Computed values

Task: estimate the DFT-r2SCAN result for Zr5Ga2C3 (R-3m).
Answer: calculated bandgap 0.00 eV

Q: What does r²SCAN+rVV10 give for intermetallic Ba3ZnIn (Cmcm, orthorhombic)?
A: The calculated bandgap is 0.00 eV.

Task: estimate the DFT-HSE06 result for a random mixed crystal of Ni0.5Mg0.5PdF6 (R-3, rhombohedral).
Answer: calculated bandgap 3.41 eV

Q: What does DFT-r2SCAN give for CuCr2O6 (copper chromium oxide) (P-1, triclinic)?
A: The calculated bandgap is 0.10 eV.

Task: estimate the DFT-HSE06 result for a random alloy of La1.75Gd0.25O3 (P-3m1).
Answer: calculated bandgap 5.30 eV

Task: estimate the DFT-HSE06 result for a random mixed crystal of W0.75Pt0.25Se2 (P6_3/mmc, hexagonal) (remark: The cell didn't keep the structure that is given, since its atoms lie 0.35 Å (rms) from their sites, so its values are those of a distorted form).
Answer: calculated bandgap 0.52 eV

Q: What does DFT-HSE06 give for a random alloy of WS1.256O0.744 (R3m)?
A: The calculated bandgap is 1.75 eV.

Q: What does r²SCAN+rVV10 give for intermetallic SrIr (R-3m, rhombohedral)?
A: The calculated bandgap is 0.00 eV.

Q: What does DFT-HSE06 give for a random mixed crystal of CuAl0.125In0.875Se2 (I-42d, tetragonal)?
A: The calculated bandgap is 0.91 eV.

Task: estimate the DFT-HSE06 result for a random alloy of Zn0.633Sn0.367O (P63mc) (remark: The cell didn't keep the structure that is given, since its atoms moved up to 1.8 Å from their sites, the atoms of one kind of site moved 0.42 Å together and it was strained by 6%, so its values are those of a distorted form).
Answer: calculated bandgap 1.90 eV

Task: estimate the DFT-r2SCAN result for Y3AlO6 (Cmc21).
Answer: calculated bandgap 5.11 eV

Task: estimate the DFT-HSE06 result for a random alloy of Ag0.75Cu1.25CdGeS4 (Pmn21).
Answer: calculated bandgap 1.62 eV

Task: estimate the DFT-HSE06 result for a random mixed crystal of Ga0.491Al0.509As (F-43m, cubic).
Answer: calculated bandgap 2.06 eV

Task: estimate the DFT-HSE06 result for a random alloy of Mo0.95Mn0.05Te2 (P63/mmc).
Answer: calculated bandgap 0.72 eV

Task: estimate the r²SCAN+rVV10 result for indium monofluoride (Pbcm, orthorhombic).
Answer: calculated bandgap 0.68 eV

Task: estimate the DFT-r2SCAN result for Y7ScO12 (yttrium scandium oxide) (C2/c, monoclinic).
Answer: calculated bandgap 4.53 eV

Task: estimate the DFT-r2SCAN result for cubic La2O3 (Ia-3).
Answer: calculated bandgap 3.88 eV
Experimentally, La2O3 (C-form, Ia-3) has an optical gap of 5.6 eV (film, onset of strong absorption, UV absorption edge).

Task: estimate the DFT-HSE06 result for a random mixed crystal of In0.5Ga0.5N (P6_3mc, hexagonal).
Answer: calculated bandgap 1.65 eV
When In0.5Ga0.5N (alloy, wurtzite, P63mc) is measured, the band gap is 1.75 eV (film, 295 K, optical absorption).

Q: What does DFT-r2SCAN give for BaNi2P2 (barium nickel phosphide) (I4/mmm, tetragonal)?
A: The calculated bandgap is 0.00 eV.
In experiments on it, the band gap is 0 eV (122 type, a metal, no gap).

Q: What does DFT-HSE06 give for a random alloy of V0.25Sn0.75O2 (P42/mnm)?
A: The calculated bandgap is 2.87 eV.

Q: What does DFT-r2SCAN give for Pd6Pt3Sn (P21/m)?
A: The calculated bandgap is 0.00 eV.

Task: estimate the r²SCAN+rVV10 result for Sr2PtZn (R3m).
Answer: calculated bandgap 0.00 eV

Task: estimate the r²SCAN+rVV10 result for Ba2AlS4 (barium aluminum sulfide) (P-1, triclinic).
Answer: calculated bandgap 2.09 eV

Task: estimate the r²SCAN+U result for BaFe2(SeO3)4 (P2/c, monoclinic).
Answer: calculated bandgap 2.57 eV

Q: What does DFT-r2SCAN give for intermetallic Mn3Sn2 (Pnma, orthorhombic)?
A: The calculated bandgap is 0.00 eV.

Task: estimate the DFT-r2SCAN result for Mo2C (Pnnm).
Answer: calculated bandgap 0.00 eV
Experiment gives Mo2C (phase not stated) a band gap of 0 eV (a metal, no gap).

Task: estimate the DFT-r2SCAN result for strontium zinc tantalate (P-3m1, trigonal).
Answer: calculated bandgap 3.89 eV

Task: estimate the DFT-r2SCAN result for LiCuCO3 (P2_1/c, monoclinic).
Answer: calculated bandgap 2.18 eV

Task: estimate the DFT-r2SCAN result for vanadium dioxide (Pbca, orthorhombic).
Answer: calculated bandgap 0.00 eV
Experimentally, VO2 (monoclinic M1, P21/c) has a band gap of 0.6 eV.

Q: What does DFT-r2SCAN give for Cu6MgO8 (copper magnesium oxide) (Fm-3m, cubic)?
A: The calculated bandgap is 0.00 eV.

Q: What does DFT-HSE06 give for a random mixed crystal of Mg0.375Zn0.625Se (P6_3mc, hexagonal)?
A: The calculated bandgap is 2.88 eV.

Task: estimate the DFT-HSE06 result for a random mixed crystal of CdTe0.114S0.886 (F-43m, cubic).
Answer: calculated bandgap 1.89 eV